First-principles data

coffinite (USiO4) by r2SCAN+U and HSE06 => static permittivity 13
demicheleite-(Cl) (BiSCl) by r2SCAN and r2SCAN+rVV10 => static permittivity 36
CuInSe2 (space group I-42m) by r2SCAN and r2SCAN+rVV10 => static permittivity 11; vs measured: CuInSe2 (I-42d): static permittivity = 13.6 (low frequency)
Ba2V2O7 (space group #12) by r²SCAN => static permittivity 10; vs measured: Ba2V2O7 (P-1): static permittivity = 10.1 (polycrystal, microwave dielectric measurement)
Ag2PdF4 (space group #139) by r²SCAN => static permittivity 7
MnSe2O5 (space group #60) by r2SCAN+U and HSE06 => static permittivity 9
B4TeO8 (space group #15) by r²SCAN => static permittivity 17
GaVF4 (space group #15) by r2SCAN+U and HSE06 => static permittivity 21
KSi (space group #142) by r²SCAN => static permittivity 10
La2AgInS5 (space group #36) by r²SCAN => static permittivity 22
AgSbSO2F6 (space group #14) by r²SCAN => static permittivity 5
YInO3 (space group P63cm) by r²SCAN => static permittivity 13; vs measured: static permittivity = 10 (hexagonal, 298 K, impedance analysis)